First-principles data

We ran GW (G₀W₀@r²SCAN) on K2LaSbTe3S [Pm] and found that its calculated minimum direct band gap is 2.444 eV.

We ran HSE06 hybrid DFT on kesterite Cu2ZnSiS4 [I-4] and found that its calculated minimum direct band gap is 2.985 eV. As measured, Cu2ZnSiS4 (wurtz-stannite, Pmn21) has a smallest direct gap of 3.39 eV (single crystal, E perpendicular to c, extrapolated to 0 K, piezoreflectance).

When YIn2Ga2N5 [Immm] is calculated with HSE06 hybrid DFT, the calculated minimum direct band gap is 1.631 eV.

When BaGe2As2 [P42mc] ([001]–[100] shear strain: +1.5%) is calculated with r2SCAN meta-GGA, the calculated minimum direct band gap is 0.642 eV.

When Ca2CdO3 [Immm] (keeping the Ca2MgO3 lattice) is calculated with M08-SO, the calculated minimum direct band gap is 7.259 eV.

We ran SCAN on BaAu2HfS4 [I222] (keeping the BaAu2HfSe4 lattice) and found that its calculated minimum direct band gap is 2.165 eV.

We ran DD-PBE0 on C4H12Si [Pnma] (at a pressure of 4 GPa) and found that its calculated minimum direct band gap is 9.746 eV.

We ran SCAN on Rb2K2ZnP2 [R-3m] (ε_[1-100] = +2.4%, uniaxial) and found that its calculated minimum direct band gap is 1.233 eV.

We ran SOGGA on AlGaO3 [C2/c] (-0.8% (001) biaxial strain) and found that its calculated minimum direct band gap is 3.149 eV. In the lab, AlGaO3 (alloy, R-3c) shows a band gap of 6.45 eV (film, XPS energy-loss onset).

When InGa2Al3P6 [P3m1] is calculated with r2SCAN meta-GGA, the calculated minimum direct band gap is 1.556 eV.

When CaTaNO2 [P4/mmm] is calculated with HSE06@PBE, the calculated minimum direct band gap is 1.872 eV. Experimentally, CaTaNO2 (Pnma) has an optical gap of 2.4 eV (powder, diffuse reflectance onset).

We ran CAM-B3LYP on Rb2NaNF6 [Fm-3m] (on the lattice of Cs2NaNF6) and found that its calculated minimum direct band gap is 7.213 eV.